HSE06 gives a phosphorus-for-copper substitution (PCu) in 2H delafossite copper(I) aluminate (substitution level 1/8) (remark: doubtful) a calculated widest gap near the Fermi level of 1.341 eV, a net spin moment of the cell of 0.500 μB and a largest spin moment on one atom of 0.109 μB.
HSE12s gives fergusonite lutetium orthoniobate (No. 15) a calculated widest gap near the Fermi level of 5.559 eV and a calculated gap between filled and empty levels of 5.559 eV.
HSE06 gives F substituting for C (site 1 of 3) in 6H-SiC (P63mc) (1 in 24) (remark: doubtful: the cell, or its vacuum, may be too small for this result) a calculated widest gap near the Fermi level of 1.752 eV. In the lab, undoped SiC (6H, P63mc) shows a band gap of 3.0 eV (300 K).
HSE06 gives a neutral phosphorus-on-aluminum antisite (PAl) in AlIn3P3As (No. 25) (periodic cell with 32 atoms) a calculated widest gap near the Fermi level of 0.656 eV and a calculated gap between filled and empty levels of 0.656 eV.
GW (G0W0 from r²SCAN) predicts that Ru substituting for Ga in delafossite CuGaO2 (R-3m) (25% Ru) has a calculated widest gap near the Fermi level of 0.951 eV and a calculated gap between filled and empty levels of 0.951 eV. When undoped CuGaO2 (R-3m) is measured, the band gap is 2.55 eV (powder, optical absorption).
HSE06 gives a bismuth-for-tellurium substitution (BiTe) (site 2 of 2) in Cd4STe3 (No. 25) (substitution level 1/12) a calculated widest gap near the Fermi level of 0.869 eV and a calculated gap between filled and empty levels of 0.000 eV.
SCAN0 gives an arsenic-for-phosphorus substitution (AsP) in RuSrP2O8 (No. 12) (substitution level 1/6) (remark: doubtful) a calculated widest gap near the Fermi level of 3.293 eV.
vdW-DF-cx predicts that a gold-for-cadmium substitution (AuCd) in SnCdNaKS4 (No. 82) (substitution level 1/4) has a calculated widest gap near the Fermi level of 0.824 eV and a calculated gap between filled and empty levels of 0.211 eV.
HSE06 gives an iodine-for-sulfur substitution (IS) in kesterite-type copper zinc tin sulfide (I doping level: 12.5%) a calculated widest gap near the Fermi level of 0.455 eV and a calculated gap between filled and empty levels of 0.000 eV.
r2SCAN predicts that a gold-for-mercury substitution (AuHg) in AlHg2AgTe4 (No. 121) (substitution level 1/8) has a calculated widest gap near the Fermi level of 0.436 eV and a calculated gap between filled and empty levels of 0.000 eV.
HSE06 gives a neutral missing nitrogen atom (VN) (next to 3 Ca, 1 Ge and 2 Sn) in Sn3Ca4GeN8 (No. 166) (periodic cell with 32 atoms) a calculated widest gap near the Fermi level of 0.601 eV and a calculated gap between filled and empty levels of 0.000 eV.
HSE06 predicts that a platinum-for-indium substitution (PtIn) in CuAu-type copper indium disulfide (substitution level 1/8) (remark: doubtful: the moment doesn't fit the electron count, so bands are partly filled on this k-mesh) has a calculated widest gap near the Fermi level of 0.352 eV, a calculated gap between filled and empty levels of 0.000 eV, a net spin moment of the cell of 1.247 μB and a largest spin moment on one atom of 0.681 μB. Measurements on undoped CuInS2 (phase not stated) find a band gap of 1.45 eV (photocathode material).